When CdHg2ZnS4 (space group Cm) is calculated with rev-vdW-DF2, the formation energy per atom is -0.52 eV per atom. When PdNiGeSi (space group No. 31) is calculated with PBEsol, the mean atomic volume is 13.9 Å³/atom. We ran r²SCAN+D3(BJ)-ATM on La₃AuCu₂ (space group No. 123) (with the lattice vectors of La₃AuZn₂) (remark: doubtful) and found that its D(E) averaged from about 0.2 eV below to about 0.2 eV above E_F is 0.777 states/eV per atom. We ran HSE06 on ZrPt₂Ga (space group No. 194) and found that its formation energy per atom is -1.20 eV per atom. We ran HSE06 on Ag2InGaSeTe3 (space group P1) (at 2 GPa) and found that its longest Ga–neighbour distance in the first coordination sphere is 2.614 Å and its ΔV/V_0 is -4.039 %. When BaPtPb₃ (space group No. 107) is calculated with optB88-vdW (remark: doubtful), the D(E) averaged from about 0.2 eV below to about 0.2 eV above E_F is 0.409 states/eV per atom. We ran HISS+SOC on ZrOTe (space group No. 129) and found that its theoretical smallest direct gap is 1.631 eV. We ran r²SCANh on Mg₃ZnO₄ (space group No. 221) (uniaxial strain ∥ [111]: -4.5%) and found that its theoretical smallest direct gap is 5.134 eV. We ran LDA on Pb₂MnO₃ (space group No. 71) (remark: not the ground state) and found that its total magnetic moment per atom is 0.57 μB per atom. We ran DD-r²SCANH on Ba₂AlAsO₆ (space group No. 225) and found that its theoretical E_g is 3.06 eV. We ran HSE06 on CdZn5SSe5 (space group Pm) and found that its theoretical smallest direct gap is 2.282 eV. We ran rVV10 on InAl₃P₃N (space group No. 156) and found that its min. optical phonon freq. at Γ (imag. as negative) is 57.67 cm⁻¹. We ran rMS-RPBEl on Ti₂Ga (space group No. 194) and found that its mean atomic volume is 16.2 Å³/atom. In the lab, it shows a volume of 16.15 Å³/atom (diffraction). When tetragonal InTe (space group I4/mcm) is calculated with HSE06, the formation energy per atom is -0.38 eV per atom. As measured, InTe (I4/mcm) has a formation enthalpy of -71.2 kJ/mol (298.15 K, direct synthesis in a calorimetric bomb). When ScRhCu₂ (space group No. 123) is calculated with PET-MAD-S 1.6 (machine-learned potential), the elastic tensor component C44 is 87.81 GPa, the Poisson's ratio ν_H in the Hill approximation is 0.291, the polycrystalline longitudinal sound velocity is 5.372 km/s, the transverse wave speed c_T in a polycrystalline solid is 2.918 km/s and the Debye temperature from elastic constants is 402.1 K. We ran GFN1-xTB (tight binding) on Ge₃Si₅ (space group No. 160) and found that its min. optical phonon freq. at Γ (imag. as negative) is 52.35 cm⁻¹. When ScIn₂AlN₄ (space group No. 12) is calculated with LDA, the m_e* is 0.21 m0. When Cs₂LiAg₃F₆ (space group No. 5) is calculated with PBEsol, the theoretical E_g is 1.27 eV. When ZrPt₂Zn (space group No. 123) is calculated with r2SCAN, the D(E) averaged from about 0.2 eV below to about 0.2 eV above E_F is 0.636 states/eV per atom and the average v_F is 4.046 10⁵ m/s. We ran PBEsol+DMFT on MnCoNiZn (space group No. 216) and found that its highest long-lived on-site d-electron moment in the paramagnetic (PM) phase is 3.381 μ_B and its largest instantaneous d-shell moment m_inst is 3.562 μ_B. We ran BLYP on CdAl₂Se₄ (space group No. 66) and found that its formation energy per atom is -0.76 eV per atom. When L12 FePt3 (space group Pm-3m) is calculated with mBEEF (remark: not the ground state), the mean atomic volume is 14.1 Å³/atom. Experimentally, it has a volume of 14.42 Å³/atom (diffraction). We ran PBEsol on AgSnF₆ (space group No. 2) ((001) plane strained biaxially by -1.5%) and found that its D(E) averaged from about 0.2 eV below to about 0.2 eV above E_F is 0.603 states/eV per atom, its ΔE vs. the undeformed cell is 0.316 meV atom⁻¹ and its mean in-plane stress σ_∥ (positive = tensile) is -0.203 GPa. When Ta₂V₂WMo (space group No. 99) is calculated with HISS, the mean atomic volume is 15.5 Å³/atom.